HfCo3 (Pm-3m) was studied in SevenNet-l3i5 (machine-learned potential), where its Hill shear modulus equals 37.68 GPa, its polycrystalline Young's modulus (Hill) equals 105.6 GPa, its second-order elastic constant C11 equals 208.7 GPa, its second-order elastic constant C12 equals 161.5 GPa, its second-order elastic constant C44 equals 51.63 GPa and its Hill-averaged Poisson ratio equals 0.401.

NiHf (Pm-3m) (constrained to the NiTi lattice) was studied in MACE-MPA-0 (machine-learned potential), where its Hill shear modulus equals 51.73 GPa, its polycrystalline Young's modulus (Hill) equals 145.7 GPa, its second-order elastic constant C11 equals 298.0 GPa, its second-order elastic constant C12 equals 245.8 GPa, its second-order elastic constant C44 equals 81.56 GPa and its Hill-averaged Poisson ratio equals 0.408.

Within PET-OMat-S (machine-learned potential), SrPt3B (P4mm) is found to have a Hill shear modulus of 46.78 GPa, a polycrystalline Young's modulus (Hill) of 126.7 GPa, a second-order elastic constant C11 of 196.6 GPa, a second-order elastic constant C12 of 128.3 GPa, a second-order elastic constant C13 of 112.1 GPa and a second-order elastic constant C33 of 203.1 GPa.

Within EAM (force field), Mo2Co3 (R-3m) is found to have a Hill shear modulus of 51.82 GPa, a polycrystalline Young's modulus (Hill) of 140.3 GPa, a second-order elastic constant C11 of 266.6 GPa, a second-order elastic constant C12 of 118.8 GPa, a second-order elastic constant C13 of 95.59 GPa and a second-order elastic constant C33 of 287.1 GPa.

SrAu3Sn (P4/nmm) was studied in SevenNet-0 (machine-learned potential), where its Hill shear modulus equals 11.79 GPa, its polycrystalline Young's modulus (Hill) equals 33.23 GPa, its second-order elastic constant C11 equals 62.21 GPa, its second-order elastic constant C12 equals 53.46 GPa, its second-order elastic constant C13 equals 67.56 GPa and its second-order elastic constant C33 equals 109.5 GPa.

VRuNiSi3 (Pmm2) was studied in MACE-MPA-0 (machine-learned potential), where its Hill shear modulus equals 34.66 GPa, its polycrystalline Young's modulus (Hill) equals 96.48 GPa, its Hill-averaged Poisson ratio equals 0.392, its longitudinal wave velocity of the polycrystalline aggregate equals 5.919 km/s, its S-wave velocity of the polycrystalline material equals 2.495 km/s and its Θ_D (elastic) equals 343.2 K.

perovskite KYbF3 was studied in SevenNet-l3i5 (machine-learned potential), where its Hill shear modulus equals 29.58 GPa, its polycrystalline Young's modulus (Hill) equals 75.35 GPa, its second-order elastic constant C11 equals 124.6 GPa, its second-order elastic constant C12 equals 20.90 GPa, its second-order elastic constant C44 equals 19.95 GPa and its Hill-averaged Poisson ratio equals 0.274.

Pb4P5N3 (R3) was studied in PET-OMat-S (machine-learned potential), where its Hill shear modulus equals 5.83 GPa, its polycrystalline Young's modulus (Hill) equals 16.20 GPa, its second-order elastic constant C11 equals 26.93 GPa, its second-order elastic constant C12 equals 21.25 GPa, its second-order elastic constant C13 equals 19.78 GPa and its second-order elastic constant C33 equals 48.36 GPa.

SnO2 (I-42d) was studied in GGA-PBEsol, where its Hill shear modulus equals 5.14 GPa, its polycrystalline Young's modulus (Hill) equals 13.55 GPa, its second-order elastic constant C11 equals 33.76 GPa, its second-order elastic constant C12 equals 1.64 GPa and its second-order elastic constant C13 equals 10.02 GPa. Experimentally, SnO2 (P42/mnm) has a shear modulus of 98 GPa (polycrystal, ultrasonic) and a Young's modulus of 230 GPa (typical, dense ceramic).

Within Stillinger-Weber (force field), ordered Cd0.5Hg0.5S0.5Se0.5 (Ima2) is found to have a Hill shear modulus of 28.10 GPa, a polycrystalline Young's modulus (Hill) of 72.63 GPa, a maximum zone-centre vibrational frequency of the computational cell of 356.9 cm⁻¹, an energy relative to the ordered Pmm2 structure of 0.144 meV atom⁻¹, a Hill-averaged Poisson ratio of 0.292 and a longitudinal wave velocity of the polycrystalline aggregate of 3.790 km/s.

Ti3SiO (Cmcm) was studied in SevenNet-0 (machine-learned potential), where its Hill shear modulus equals 59.63 GPa, its polycrystalline Young's modulus (Hill) equals 160.0 GPa, its Hill-averaged Poisson ratio equals 0.342, its longitudinal wave velocity of the polycrystalline aggregate equals 7.198 km/s, its S-wave velocity of the polycrystalline material equals 3.529 km/s and its Θ_D (elastic) equals 501.6 K.

MnRu3 (Pmmn) was studied in SevenNet-0 (machine-learned potential), where its Hill shear modulus equals 35.47 GPa, its polycrystalline Young's modulus (Hill) equals 102.0 GPa, its Hill-averaged Poisson ratio equals 0.439, its longitudinal wave velocity of the polycrystalline aggregate equals 5.400 km/s, its S-wave velocity of the polycrystalline material equals 1.787 km/s and its Θ_D (elastic) equals 255.0 K.

FeCoPd2 (Pmmm) was studied in SevenNet-l3i5 (machine-learned potential), where its Hill shear modulus equals 88.15 GPa, its polycrystalline Young's modulus (Hill) equals 228.3 GPa, its Hill-averaged Poisson ratio equals 0.295, its longitudinal wave velocity of the polycrystalline aggregate equals 5.467 km/s, its S-wave velocity of the polycrystalline material equals 2.949 km/s and its Θ_D (elastic) equals 412.4 K.

BaCa2Zn2MgCd (R3m) was studied in PET-OMAD-S (machine-learned potential), where its Hill shear modulus equals 8.27 GPa, its polycrystalline Young's modulus (Hill) equals 22.12 GPa, its second-order elastic constant C11 equals 46.16 GPa, its second-order elastic constant C12 equals 25.23 GPa, its second-order elastic constant C13 equals 21.05 GPa and its second-order elastic constant C33 equals 18.47 GPa.

Within PET-OMAD-S+D3(BJ) (machine-learned potential), Sr6N2BiAs (Fm-3m) is found to have a Hill shear modulus of 47.93 GPa, a polycrystalline Young's modulus (Hill) of 110.9 GPa, a second-order elastic constant C11 of 130.5 GPa, a second-order elastic constant C12 of 15.60 GPa, a second-order elastic constant C44 of 42.45 GPa and a Hill-averaged Poisson ratio of 0.157.

Mn3As2O8 (P-1) was studied in MACE-MPA-0 (machine-learned potential) (remark: not the ground state), where its Hill shear modulus equals 23.45 GPa, its polycrystalline Young's modulus (Hill) equals 61.94 GPa, its Hill-averaged Poisson ratio equals 0.321, its longitudinal wave velocity of the polycrystalline aggregate equals 4.676 km/s, its S-wave velocity of the polycrystalline material equals 2.404 km/s and its Θ_D (elastic) equals 333.1 K.

Ba2GaAgO4 (P4/mmm) was studied in SevenNet-0 (machine-learned potential), where its Hill shear modulus equals 28.48 GPa, its polycrystalline Young's modulus (Hill) equals 75.27 GPa, its second-order elastic constant C11 equals 115.9 GPa, its second-order elastic constant C12 equals 52.60 GPa, its second-order elastic constant C13 equals 44.50 GPa and its second-order elastic constant C33 equals 117.8 GPa.

Hg2Mg4SeTe5 (P3m1) was studied in r²SCAN, where its Hill shear modulus equals 14.22 GPa, its polycrystalline Young's modulus (Hill) equals 38.15 GPa, its second-order elastic constant C11 equals 63.30 GPa, its second-order elastic constant C12 equals 30.74 GPa and its second-order elastic constant C13 equals 26.29 GPa.

Sc3As2Se (C2/m) (C2/m configuration) was studied in MACE-MPA-0 (machine-learned potential), where its Hill shear modulus equals 56.47 GPa, its polycrystalline Young's modulus (Hill) equals 135.9 GPa, its maximum zone-centre vibrational frequency of the computational cell equals 231.9 cm⁻¹, its energy relative to the ordered Immm structure equals 0.821 meV atom⁻¹, its Hill-averaged Poisson ratio equals 0.204 and its longitudinal wave velocity of the polycrystalline aggregate equals 5.572 km/s.

Within SevenNet-0 (machine-learned potential), AsGaCl6 (R-3) is found to have a Hill shear modulus of 16.86 GPa, a polycrystalline Young's modulus (Hill) of 41.36 GPa, a second-order elastic constant C11 of 40.12 GPa, a second-order elastic constant C12 of 7.17 GPa, a second-order elastic constant C13 of 20.64 GPa and a second-order elastic constant C33 of 65.57 GPa.

Within PET-OMAD-S (machine-learned potential), RuAsSe (P2_1) is found to have a Hill shear modulus of 87.18 GPa, a polycrystalline Young's modulus (Hill) of 216.3 GPa, a Hill-averaged Poisson ratio of 0.240, a longitudinal wave velocity of the polycrystalline aggregate of 5.602 km/s, a S-wave velocity of the polycrystalline material of 3.274 km/s and a Θ_D (elastic) of 417.5 K.

Y3TaSe7 (Cmcm) was studied in MACE-MPA-0 (machine-learned potential), where its Hill shear modulus equals 13.68 GPa, its polycrystalline Young's modulus (Hill) equals 37.76 GPa, its Hill-averaged Poisson ratio equals 0.380, its longitudinal wave velocity of the polycrystalline aggregate equals 3.514 km/s, its S-wave velocity of the polycrystalline material equals 1.547 km/s and its Θ_D (elastic) equals 174.6 K.

YAgCuIn (F-43m) was studied in PET-OMat-S (machine-learned potential), where its Hill shear modulus equals 26.83 GPa, its polycrystalline Young's modulus (Hill) equals 72.11 GPa, its second-order elastic constant C11 equals 99.16 GPa, its second-order elastic constant C12 equals 65.86 GPa, its second-order elastic constant C44 equals 36.94 GPa and its Hill-averaged Poisson ratio equals 0.344.

Within vdW-DF3-opt1, scheelite-type CaMoO4 is found to have a Hill shear modulus of 39.25 GPa, a polycrystalline Young's modulus (Hill) of 102.3 GPa, a second-order elastic constant C11 of 153.1 GPa, a second-order elastic constant C12 of 69.64 GPa and a second-order elastic constant C13 of 51.66 GPa. As measured, it has a shear modulus of 40 GPa, a Young's modulus of 103 GPa, a C11 of 144 GPa (powellite, single crystal, 298 K), a C12 of 64.8 GPa (single crystal, 293 K) and a C13 of 48.43 GPa (single crystal).